Calculated properties

| Compound | Symmetry | Case | experiment | Functional | Remark | Theoretical electronic band gap [eV] |
|---|---|---|---|---|---|---|
| Pb3S2Br2 | - | (001) slab, around 8 Å in thickness, indices relative to the ordered structure's axes, outermost Br exchanged for Cl | - | MS-B86bl | - | 1.99 |
| orthorhombic Ti4FeNi | Cmmm, #65 | - | - | HSE06 | - | 0.00 |
| Ta5W4Ru | - | (110) slab, thickness ~9 Å, Cu replacing the outermost Ru atoms | - | HSEsol | - | 0.00 |
| hexagonal RhNi3 | P6_3/mmc, #194 | (10-10) surface, 8.8 Å thin film | - | TM | - | 0.00 |
| orthorhombic ordered TiIrSi0.5Ge0.5 | Pmn2_1, #31 | - | - | HSE12 | - | 0.00 |
| orthorhombic BaSrZnP2 | Cmc2_1, #36 | - | - | PBEsol | - | 0.56 |
| Hf2VSi2Ge | Cmmm | - | - | HSE06 | - | 0.00 |
| monoclinic TiPt2Zn2 | C2/m, #12 | (1 0 0) surface, 9.2 Å thin film | - | HSE06 | - | 0.00 |
| tetragonal Sc3Se | I-4, #82 | (1 0 0) surface, 11.0 Å thin film | - | HISS | - | 0.00 |
| monoclinic ordered Sn0.5Ge0.25Si0.25O2 | P2/m, #10 | - | - | r²SCAN | - | 2.34 |
| TaNb8 | Immm | - | - | r²SCAN | - | 0.00 |
| FrRb2Br3 | P-3m1 | (10-10) surface, 8.6 Å film | - | HSE06 | - | 3.97 |
| orthorhombic WRhPt | Imm2, #44 | (0 1 0) surface, 9.7 Å thin film | - | HSE12s | - | 0.00 |
| hexagonal Ru2Co | P-6m2, #187 | (11-20) surface, 5.3 Å thin film | - | r²SCAN | doubtful | 0.00 |
| orthorhombic Zr2CoPd3Ge3 | Amm2, #38 | - | - | HSE06 | - | 0.00 |
| Ba4Pt4Ga6SnPb | P1 | - | - | N12 | - | 0.00 |
| hexagonal Sc3Ru2PdIn3 | P-62m, #189 | - | - | HSE06 | - | 0.00 |
| orthorhombic PbCd3Se2S2 | Pmm2, #25 | - | - | HLE17 | - | 1.78 |
| Fr2SnI4 | - | (100) slab, around 12 Å in thickness, indices relative to the ordered structure's axes, outermost I exchanged for Cl | - | HISS | - | 2.38 |
| monoclinic GdNbO4 | C2/c, #15 | - | band gap 4.93 eV (monoclinic fergusonite, powder, UV-vis diffuse reflectance) | HSE06 | - | 5.14 |
| tetragonal YRh2As2 | P4/nmm, #129 | (1 0 0) surface, 4.2 Å thin film | - | HSE06 | - | 0.00 |
| tetragonal ScFeCo2C | P4/mmm, #123 | - | - | OFR2 | - | 0.00 |
| trigonal Rb2NaMnH6 | P-3m1, #164 | (11-20) surface, 5.9 Å thin film | - | HSE06 | - | 1.81 |
| tetragonal ordered CdS0.2Se0.8 | I-4m2, #119 | (1 0 0) surface, 4.3 Å thin film | - | HISS | - | 3.12 |